Calculated properties

crystal	space group	system	measured	theory	remark	result
Mo3S7SeW	P3m1	(0001) plane strained biaxially by +1%	-	r2SCAN+rVV10	-	calculated minimum direct band gap 1.076 eV
cubic perovskite cesium germanium iodide	-	-	CsGeI3 (R3m): volume = 42.79 Å³/atom (293 K, diffraction)	r2SCAN meta-GGA	doubtful: differences from other cells or methods may come from unequal k-meshes, smearings or other settings	V/N 42.4 Å³/atom
AlAsB2N2	Cm	-	-	rVV10	-	mass density 2.892 g/cc; avg. NN distance r_NN 1.618 Å; a 5.341 Å; unit cell dimension b 7.423 Å; c-axis length 4.953 Å; conventional unit cell angle β 117.6 deg
Si7Sn9	Cmm2	(001) plane strained biaxially by +0.8%	-	DFT (PBEsol)	-	V/N 27.9 Å³/atom
GeO8SiSn2	C2	(001) plane strained biaxially by -1%	-	DFT (PBE)	-	average electron effective mass 0.48 m₀
PbPd2O3	Cmmm	at 12 GPa	-	r2SCAN meta-GGA	-	density of electronic states g(E) within roughly 0.2 eV on either side of the Fermi level 0.549 states/eV per atom
hafnium silicate	F-43m	-	HfSiO4 (phase not stated): electronic permittivity = 3.8	DFT (PBEsol)	-	one-third of the trace of the high-frequency dielectric tensor 2.243
C2SiTi	R3m	+3.6% uniaxial strain parallel to [0001]	-	DFT-LDA	-	calculated band gap E_g 1.14 eV
potassium iodide	Pm-3m	(110) plane strained biaxially by +0.8%	unstrained KI (Fm-3m): band gap = 6.17 eV	GW (G0W0@LDA)	-	calculated band gap E_g 5.19 eV
MgO5Zn4	Cm	(100) plane strained biaxially by -1.2%	-	DFT (PBE)	-	V/N 12.2 Å³/atom
HfN2W	P3m1	-	-	DFT (PBE)	-	ΔE_f -0.69 eV/atom
AsB6Sb5	P3m1	-	-	DFT-LDA	-	calculated minimum direct band gap 0.849 eV